Computed values

Compound & Symmetry & Case & lab value & Method & Result \\
\hline
LiBC & P6$_3$/mmc, #194 & - & - & r²SCAN & highest principal lattice thermal conductivity (LTC) at 300 K from an r2SCAN phonon BTE calculation 129.17 W/mK \\
GaSiAs & Imm2, #44 & - & - & r²SCAN+rVV10 & highest principal lattice thermal conductivity (LTC) at 300 K from an r2SCAN phonon BTE calculation 40.01 W/mK \\
Al$_2$TeS$_2$ & Cc, #9 & temperature: 300 & - & r²SCAN & highest principal lattice thermal conductivity (LTC) at 300 K from an r2SCAN phonon BTE calculation 5.14 W/mK; isotopically pure average lattice thermal conductivity at 300 K (r2SCAN, BTE) 3.72 W/mK; Γ$_{4ph}$/Γ$_{total}$ of heat-carrying phonons at 300 K (r2SCAN, BTE) 16.3 %; mean free path above which phonons carry half of the heat at 300 K (Boltzmann transport, r²SCAN) 27.6 nm; κ$_L$ along a at 300 K (BTE, r2SCAN) 3.04 W/mK; lattice thermal cond. κ$_{latt}$ ∥ b (T = 300 K, r2SCAN, Boltzmann eq.) 2.96 W/mK \\
PtGeTe & P2$_1$3, #198 & - & - & r²SCAN & highest principal lattice thermal conductivity (LTC) at 300 K from an r2SCAN phonon BTE calculation 14.55 W/mK \\
CdBeSe$_2$ & I-42d, #122 & - & - & r²SCAN & highest principal lattice thermal conductivity (LTC) at 300 K from an r2SCAN phonon BTE calculation 7.62 W/mK \\
Ca$_2$SiO$_4$ & Imma, #74 & - & - & r²SCAN & highest principal lattice thermal conductivity (LTC) at 300 K from an r2SCAN phonon BTE calculation 7.83 W/mK \\
K$_2$PdS$_2$ & Immm, #71 & - & - & r²SCAN & highest principal lattice thermal conductivity (LTC) at 300 K from an r2SCAN phonon BTE calculation 7.05 W/mK \\
Al$_2$SiSe & I-42d, #122 & - & - & r²SCAN & highest principal lattice thermal conductivity (LTC) at 300 K from an r2SCAN phonon BTE calculation 18.40 W/mK \\
DyAgO2 & R-3m & - & - & r²SCAN & highest principal lattice thermal conductivity (LTC) at 300 K from an r2SCAN phonon BTE calculation 13.08 W/mK \\
K3BiAs6Se12 & P-3 & - & - & r²SCAN+rVV10 & highest principal lattice thermal conductivity (LTC) at 300 K from an r2SCAN phonon BTE calculation 0.60 W/mK \\
ZrO2 & Pca21 & - & - & r²SCAN & highest principal lattice thermal conductivity (LTC) at 300 K from an r2SCAN phonon BTE calculation 9.73 W/mK \\
CaFe2O4-type SrY$_2$O$_4$ & - & temperature: 300 & thermal conductivity = 7.6 W/(m K) (polycrystal, 99% dense, 300 K, laser flash with DSC heat capacity) & r²SCAN & highest principal lattice thermal conductivity (LTC) at 300 K from an r2SCAN phonon BTE calculation 7.12 W/mK; isotopically pure average lattice thermal conductivity at 300 K (r2SCAN, BTE) 4.42 W/mK; four-phonon contribution to the total scattering rate of heat-carrying phonons at 300 K (r2SCAN) 11.06 %; mean free path above which phonons carry half of the heat at 300 K (Boltzmann transport, r²SCAN) 19.6 nm; κ$_L$ along a at 300 K (BTE, r2SCAN) 3.22 W/mK; lattice thermal cond. κ$_{latt}$ ∥ b (T = 300 K, r2SCAN, Boltzmann eq.) 7.12 W/mK \\
Cu$_2$CdSiS$_4$ & I-42m, #121 & temperature: 300 & - & r²SCAN+rVV10 & highest principal lattice thermal conductivity (LTC) at 300 K from an r2SCAN phonon BTE calculation 4.93 W/mK; isotopically pure average lattice thermal conductivity at 300 K (r2SCAN, BTE) 4.61 W/mK; Γ$_{4ph}$/Γ$_{total}$ of heat-carrying phonons at 300 K (r2SCAN, BTE) 18.0 %; mean free path above which phonons carry half of the heat at 300 K (Boltzmann transport, r²SCAN) 145.1 nm; κ$_L$ along a at 300 K (BTE, r2SCAN) 4.93 W/mK; lattice thermal cond. κ$_{latt}$ ∥ b (T = 300 K, r2SCAN, Boltzmann eq.) 4.93 W/mK \\
HfW2O8 & C2/c & - & - & r²SCAN+rVV10 & highest principal lattice thermal conductivity (LTC) at 300 K from an r2SCAN phonon BTE calculation 3.34 W/mK \\
Al$_2$TeSe$_4$ & I4/m, #87 & - & - & r²SCAN & highest principal lattice thermal conductivity (LTC) at 300 K from an r2SCAN phonon BTE calculation 5.94 W/mK \\
Ba$_4$VN$_4$ & P-1, #2 & - & - & r²SCAN+rVV10 & highest principal lattice thermal conductivity (LTC) at 300 K from an r2SCAN phonon BTE calculation 1.52 W/mK \\
Ag2MgSiTe4 & I-4 & - & - & r²SCAN+rVV10 & highest principal lattice thermal conductivity (LTC) at 300 K from an r2SCAN phonon BTE calculation 0.93 W/mK \\
Cd2AsI & I-42d & temperature: 300 & - & r²SCAN & highest principal lattice thermal conductivity (LTC) at 300 K from an r2SCAN phonon BTE calculation 0.62 W/mK; isotopically pure average lattice thermal conductivity at 300 K (r2SCAN, BTE) 0.60 W/mK; Γ$_{4ph}$/Γ$_{total}$ of heat-carrying phonons at 300 K (r2SCAN, BTE) 34.0 %; mean free path above which phonons carry half of the heat at 300 K (Boltzmann transport, r²SCAN) 19.9 nm; κ$_L$ along a at 300 K (BTE, r2SCAN) 0.59 W/mK; lattice thermal cond. κ$_{latt}$ ∥ b (T = 300 K, r2SCAN, Boltzmann eq.) 0.59 W/mK \\
zinc-blende GaP & F-43m & - & - & r²SCAN & highest principal lattice thermal conductivity (LTC) at 300 K from an r2SCAN phonon BTE calculation 101.94 W/mK \\
Y2ScN3 & P-3m1 & - & - & r²SCAN & highest principal lattice thermal conductivity (LTC) at 300 K from an r2SCAN phonon BTE calculation 12.09 W/mK \\
Al2SnO4F2 & Pnma & - & - & r²SCAN & highest principal lattice thermal conductivity (LTC) at 300 K from an r2SCAN phonon BTE calculation 9.23 W/mK \\
Li$_7$NbO$_6$ & R3, #146 & - & - & r²SCAN & highest principal lattice thermal conductivity (LTC) at 300 K from an r2SCAN phonon BTE calculation 4.65 W/mK \\
ordered Mg$_{0.5}$Zn$_{0.5}$O & P3m1, #156 & - & - & r²SCAN & highest principal lattice thermal conductivity (LTC) at 300 K from an r2SCAN phonon BTE calculation 51.33 W/mK \\
In3AlO6 & R3 & temperature: 300 & - & r²SCAN & highest principal lattice thermal conductivity (LTC) at 300 K from an r2SCAN phonon BTE calculation 10.42 W/mK; isotopically pure average lattice thermal conductivity at 300 K (r2SCAN, BTE) 10.38 W/mK; Γ$_{4ph}$/Γ$_{total}$ of heat-carrying phonons at 300 K (r2SCAN, BTE) 3.0 %; mean free path above which phonons carry half of the heat at 300 K (Boltzmann transport, r²SCAN) 108.4 nm; κ$_L$ along a at 300 K (BTE, r2SCAN) 10.42 W/mK; lattice thermal cond. κ$_{latt}$ ∥ b (T = 300 K, r2SCAN, Boltzmann eq.) 10.42 W/mK \\
scheelite-type YAsO4 & I41/a & - & - & r²SCAN & highest principal lattice thermal conductivity (LTC) at 300 K from an r2SCAN phonon BTE calculation 12.99 W/mK \\
PbFCl-type ZrOS & - & - & - & r²SCAN+rVV10 & highest principal lattice thermal conductivity (LTC) at 300 K from an r2SCAN phonon BTE calculation 20.90 W/mK \\
CuSnIrS4 & Imma & - & - & r²SCAN+rVV10 & highest principal lattice thermal conductivity (LTC) at 300 K from an r2SCAN phonon BTE calculation 10.67 W/mK \\
Mg$_3$Ti$_2$O$_7$ & Cmc2$_1$, #36 & - & - & r²SCAN & highest principal lattice thermal conductivity (LTC) at 300 K from an r2SCAN phonon BTE calculation 4.06 W/mK \\
pyrite-type MgTe$_2$ & Pa-3, #205 & - & - & r²SCAN+rVV10 & highest principal lattice thermal conductivity (LTC) at 300 K from an r2SCAN phonon BTE calculation 4.39 W/mK \\
Mg4SiS6 & Cc & - & - & r²SCAN & highest principal lattice thermal conductivity (LTC) at 300 K from an r2SCAN phonon BTE calculation 1.38 W/mK \\
LuScO3 & P63cm & - & - & r²SCAN & highest principal lattice thermal conductivity (LTC) at 300 K from an r2SCAN phonon BTE calculation 9.50 W/mK; κ$_L$(isotopically pure)/κ$_L$(natural) − 1 (r2SCAN, 300 K) 0.47 % \\
Cu$_2$InAlS$_4$ & I-42m, #121 & temperature: 300 & - & r²SCAN & highest principal lattice thermal conductivity (LTC) at 300 K from an r2SCAN phonon BTE calculation 7.20 W/mK; isotopically pure average lattice thermal conductivity at 300 K (r2SCAN, BTE) 6.86 W/mK; Γ$_{4ph}$/Γ$_{total}$ of heat-carrying phonons at 300 K (r2SCAN, BTE) 15.3 %; mean free path above which phonons carry half of the heat at 300 K (Boltzmann transport, r²SCAN) 216.4 nm; κ$_L$ along a at 300 K (BTE, r2SCAN) 7.20 W/mK; lattice thermal cond. κ$_{latt}$ ∥ b (T = 300 K, r2SCAN, Boltzmann eq.) 7.20 W/mK \\